Computed values

Pb2CdSnS4 (I4/mmm) was studied in r2SCAN, where its volume equals 24.7 Å³/atom.
NbRu2CoAl2 (Pmma) was studied in SevenNet-0 (machine-learned potential), where its volume equals 13.9 Å³/atom.
Measurements on C18H10Br2N2O4 (P21/c) find a volume of 11.17 Å³/atom (298 K, diffraction). C18H10Br2N2O4 (P21/c) was studied in rVV10, where its volume equals 10.6 Å³/atom.
Within r2SCAN, Ca2MnBiO6 (C2/m) (-0.8% axial strain in the [010] direction) is found to have a volume of 12.4 Å³/atom.
Within AM05, Mg4SSe2Te (I-42m) is found to have a volume of 27.6 Å³/atom.
Within PET-OMat-S (machine-learned potential), NbRu6Si5 (Cmmm) is found to have a volume of 13.3 Å³/atom.
Sb4Te3 (R-3m) (-4.5% axial strain in the [11-20] direction) was studied in r2SCAN, where its volume equals 33.3 Å³/atom.
Within r2SCAN, CsK2InBr4 (I4/mmm) (at 2 GPa) is found to have a volume of 36.0 Å³/atom.
Cu2BiSbS2Cl4 (Amm2) was studied in LDA (remark: doubtful: it relaxed to a cell whose proportions differ from the given one's by over 8%), where its volume equals 19.6 Å³/atom.
Within r2SCAN, Nb2MoO8 (Cmm2) is found to have a volume of 14.0 Å³/atom.
When ReO3 (Pm-3m) is measured, the volume is 13.02 Å³/atom (diffraction). Within TM, ReO3 (rhenium trioxide) (P6/mmm) is found to have a volume of 10.5 Å³/atom.
Experiment gives unstrained InSb (F-43m) a volume of 34.12 Å³/atom (diffraction). Within PET-MAD-S 1.6 (machine-learned potential), InSb (indium antimonide) (Cmcm) (under biaxial strain of +0.5% in the (010) plane) is found to have a volume of 28.7 Å³/atom.